| formula | symmetry | system | theory | remark | result | lab value |
|---|---|---|---|---|---|---|
| Ruddlesden–Popper Sr3Ti2O7 | I4/mmm | Y substituting for Sr (12-fold site), 1 in 6 | PBEsol | doubtful: the moment doesn't fit the electron count, so bands are partly filled on this k-mesh | calculated maximum gap around the Fermi energy 2.419 eV; calculated E_LUMO − E_HOMO 0.000 eV | undoped Sr3Ti2O7 (I4/mmm): band gap = 3.44 eV (powder, 295 K, diffuse reflectance) |
| Ga3As2Sb | #119 | (100) facet, 10.3 Å slab | r2SCAN | doubtful: it includes the strain energy of another functional's geometry | surface energy γ 0.64 J m⁻² | - |
| Ba3HfTi2O9 | Pmm2 | Cl substituting for O (site 5 of 6), 1 in 18 | PBEsol+U | - | calculated maximum gap around the Fermi energy 2.378 eV; calculated E_LUMO − E_HOMO 0.000 eV | - |
| ordered W0.5Mo0.5Te2 | #59 | 2D form, 1L | optB88-vdW | - | EA 3.33 eV | - |
| SnSi2CGe2 | #156 | (11-20) facet, 3.8 Å slab | HSE06 | - | calculated VBM–CBM gap 1.20 eV | - |
| PtZrSi2 | #31 | (100) facet, 12.3 Å slab | PET-OMat-S (machine-learned potential) | - | surface energy γ 1.17 J m⁻² | - |
| Bi2Ni2HfSr | #160 | - | PBEsol | - | unit-cell parameter a 4.430 Å; c 23.94 Å | - |
| Pb5Sn3S2Se2Te4 | #1 | - | PBEsol | - | ΔEf -0.41 eV per atom | - |
| SC16 GaAs | - | (110) facet, 12.2 Å slab | PBEsol | - | ionization potential 4.60 eV | GaAs (F-43m): ionisation energy = 5.47 eV ((110) face) |
| VWO4 | #65 | (100) facet, 13.3 Å slab | PBE | - | vacuum work function 4.70 eV | - |
| Al7GaAs4Sb4 | #1 | - | r2SCAN | - | unit-cell parameter a 4.196 Å; lattice parameter b 7.258 Å; c 13.89 Å | - |
| Al2Ga2InAs5 | #8 | (010) facet, 6.2 Å slab | PET-OMAD-S (machine-learned potential) | - | surface energy γ 0.68 J m⁻² | - |
| rutile SnO2 | - | - | LDA | - | calculated maximum gap around the Fermi energy 0.822 eV; calculated E_LUMO − E_HOMO 0.822 eV | band gap = 3.6 eV (0 K) |
| gamma′-AlNi3 | Pm-3m | - | PBEsol | - | D(E) averaged from about 0.4 eV below to about 0.4 eV above EF 0.851 states/eV per atom; spin polarisation in the vicinity of the Fermi level -29.70 %; largest on-site spin moment 0.256 Bohr magnetons; direction-averaged ωp 4.354 eV; direction-averaged ρλ 9.661 10⁻¹⁶ Ω m²; mixing energy relative to Al and Ni in the Fm-3m structure -428.8 meV atom⁻¹ | ordered moment = 0.075 μB (cubic Cu3Au type (L1_2), for Ni, magnetisation) |
| FeCo2Si | #225 | - | LDA | - | largest on-site spin moment 2.563 Bohr magnetons | ordered moment = 2.6 μB (L2_1 full Heusler, for Fe, 300 K, XMCD at L2) |
| ordered Hf0.25Ti0.75N | #166 | Pb at the Ti position (site 2 of 2), 1 out of 12 | PBEsol | - | unit-cell parameter a 3.089 Å; c 29.91 Å; average nearest-neighbor distance at the 6-coordinate dopant site 2.338 Å; relative change in volume per atom 4.667 % | - |